First-principles data

Calculations on the (110) surface of Fe4CoPt2Ni [P4mm] (9.4 Å film) with PBEsol yield a density of states within about 0.2 eV of the Fermi energy of 0.903 states/eV per atom and a max. atomic spin moment m$_s$ of 3.142 μB.
With r²SCAN+rVV10, we obtain for LaNi$_2$Ga(10-10) surface [No. 194] (t$_{film}$ = 7.2 Å) (remark: doubtful) a density of states within about 0.2 eV of the Fermi energy of 0.618 states/eV per atom.
With WC, we obtain for the (100) surface of Ti2Pt3Zn [C2/m] (12.3 Å film) a density of states within about 0.2 eV of the Fermi energy of 0.705 states/eV per atom, a spin polarization P close to the Fermi level of 8.52 % and a max. atomic spin moment m$_s$ of 0.376 μB.
Calculations on PdNi$_2$(10-10) surface [No. 164] (t$_{film}$ = 6.7 Å) with HSE06 yield a density of states within about 0.2 eV of the Fermi energy of 0.272 states/eV per atom, a spin polarization P close to the Fermi level of -19.30 % and a max. atomic spin moment m$_s$ of 1.366 μB.
Calculations on the (110) surface of Ti2FeIn [P4/mmm] (6.1 Å film) with r²SCAN yield a density of states within about 0.2 eV of the Fermi energy of 0.972 states/eV per atom.
With PBEsol, we obtain for FeCuAl [No. 129] a density of states within about 0.2 eV of the Fermi energy of 0.468 states/eV per atom, a spin polarization P close to the Fermi level of -8.15 %, a Hill-averaged shear modulus G$_H$ of 70.35 GPa, a polycrystalline Young's modulus (Hill) of 182.5 GPa, an elastic stiffness constant C$_{11}$ of 181.2 GPa and an elastic stiffness constant C$_{12}$ of 128.8 GPa.
With r²SCAN, we obtain for the (0001) surface of Rh3In4 [R-3m] (7.2 Å film) a density of states within about 0.2 eV of the Fermi energy of 0.564 states/eV per atom.
Calculations on Sc$_3$Au$_2$Cu [No. 123] with r²SCAN+rVV10+SOC yield a density of states within about 0.2 eV of the Fermi energy of 0.642 states/eV per atom.
With HSE06, we obtain for the (010) surface of Ti5Sb [Cmmm] (13.0 Å film) a density of states within about 0.2 eV of the Fermi energy of 0.942 states/eV per atom.
Calculations on Pd$_2$Ge$_3$(001) surface [No. 62] (t$_{film}$ = 9.5 Å) with PBEsol yield a density of states within about 0.2 eV of the Fermi energy of 0.375 states/eV per atom.
Calculations on YbPdBi [F-43m] with HSE06 yield a density of states within about 0.2 eV of the Fermi energy of 0.691 states/eV per atom and a mean Fermi speed of 4.785 10⁵ m/s.
With r²SCAN+D3(BJ), we obtain for Hf$_2$ZrNbN$_4$(11-20) surface [No. 166] (t$_{film}$ = 7.9 Å) a density of states within about 0.2 eV of the Fermi energy of 0.477 states/eV per atom.
Calculations on the (11-20) surface of MgYRh4Sb2 [R-3m] (6.7 Å film) with PBEsol (remark: doubtful: this method may have relaxed the cell to another structure than the given one) yield a density of states within about 0.2 eV of the Fermi energy of 0.681 states/eV per atom.
Calculations on Sr$_3$YZn$_4$(110) surface [No. 123] (t$_{film}$ = 5.3 Å) with HSE06 (remark: doubtful) yield a density of states within about 0.2 eV of the Fermi energy of 0.631 states/eV per atom.
Calculations on ScHfAu$_4$(010) surface [No. 12] (t$_{film}$ = 3.5 Å) with PBEsol yield a density of states within about 0.2 eV of the Fermi energy of 0.811 states/eV per atom.
Calculations on TiNbSi(10-10) surface [No. 189] (t$_{film}$ = 5.9 Å) with r²SCAN yield a density of states within about 0.2 eV of the Fermi energy of 1.106 states/eV per atom.
Calculations on Ti$_2$TaMo$_2$(0001) surface [No. 166] (t$_{film}$ = 4.6 Å) with HISS+SOC yield a density of states within about 0.2 eV of the Fermi energy of 0.865 states/eV per atom.
With LDA, we obtain for Co [No. 225] a density of states within about 0.2 eV of the Fermi energy of 1.171 states/eV per atom, a mean Fermi speed of 3.670 10⁵ m/s, a spin polarization P close to the Fermi level of -70.20 %, a max. atomic spin moment m$_s$ of 1.621 μB, a magnetocrystalline anisotropy per atom (positive favours an easy axis over an easy plane) of 0.000 meV/atom and a K$_{MCA}$ (> 0 for an easy axis) of 0.000 MJ/m³. In the lab, it shows a magnetic anisotropy constant of -0.07 MJ/m³ (fcc, 298 K). In the lab, Co (cubic close-packed (fcc), nanocrystalline, Fm-3m) shows an ordered moment of 1.8 μB (film, 21.6 nm, for Co, 300 K, SQUID magnetometry).
Calculations on Au$_4$Si(100) surface [No. 20] (t$_{film}$ = 11.7 Å) with HSE06 yield a density of states within about 0.2 eV of the Fermi energy of 0.152 states/eV per atom.
With PBEsol, we obtain for Y$_2$FeCo$_3$(10-10) surface [No. 194] (t$_{film}$ = 8.8 Å) a density of states within about 0.2 eV of the Fermi energy of 1.143 states/eV per atom, a spin polarization P close to the Fermi level of -48.81 % and a max. atomic spin moment m$_s$ of 2.255 μB.
Calculations on the (101) surface of Nb5VW4 [P4/mmm] (9.4 Å film) with r²SCAN+rVV10 yield a density of states within about 0.2 eV of the Fermi energy of 0.943 states/eV per atom.
Calculations on the (110) surface of V3Mn [Fm-3m] (4.1 Å film) with PBEsol yield a density of states within about 0.2 eV of the Fermi energy of 1.289 states/eV per atom.
Calculations on the (001) surface of SrCaAg [C2/m] (21.7 Å film) with r²SCAN+SOC yield a density of states within about 0.2 eV of the Fermi energy of 0.780 states/eV per atom.
Calculations on BaSr$_4$Ca$_8$(100) surface [No. 12] (t$_{film}$ = 18.9 Å) with HSEsol yield a density of states within about 0.2 eV of the Fermi energy of 1.071 states/eV per atom.
With WC, we obtain for CoPdNi$_2$(11-20) surface [No. 160] (t$_{film}$ = 7.7 Å) a density of states within about 0.2 eV of the Fermi energy of 1.406 states/eV per atom, a spin polarization P close to the Fermi level of -73.62 % and a max. atomic spin moment m$_s$ of 1.978 μB.
With LDA, we obtain for the (100) surface of Mo2Rh2Pt5 [C2/m] (8.2 Å film) a density of states within about 0.2 eV of the Fermi energy of 1.018 states/eV per atom.
With r²SCAN+rVV10, we obtain for VNi$_3$ [No. 59] a density of states within about 0.2 eV of the Fermi energy of 0.777 states/eV per atom.
With LDA, we obtain for Ca$_3$Ag$_2$Zn(100) surface [No. 65] (t$_{film}$ = 12.8 Å) a density of states within about 0.2 eV of the Fermi energy of 0.832 states/eV per atom.
With r²SCAN, we obtain for a thin film exposing the (110) face of Ti$_3$W$_2$Zn (approx. thickness 9 Å, V instead of the outermost Ti) (remark: doubtful) a density of states within about 0.2 eV of the Fermi energy of 0.886 states/eV per atom, a spin polarization P close to the Fermi level of 5.10 % and a max. atomic spin moment m$_s$ of 1.811 μB.
With HSE06, we obtain for Sr$_4$ZnIn$_3$(110) surface [No. 123] (t$_{film}$ = 8.3 Å) (remark: doubtful) a density of states within about 0.2 eV of the Fermi energy of 0.689 states/eV per atom.
With r²SCAN, we obtain for SrPd2Au4 [I4/mmm] a density of states within about 0.2 eV of the Fermi energy of 0.328 states/eV per atom.
With PBEsol+SOC, we obtain for the (100) surface of HoNi2Ge2 [I4/mmm] (4.0 Å film) (remark: not the ground state) a density of states within about 0.2 eV of the Fermi energy of 1.316 states/eV per atom, a max. atomic spin moment m$_s$ of 3.352 μB and a maximum on-site orbital magnetic moment (absolute value) of 3.655 μB.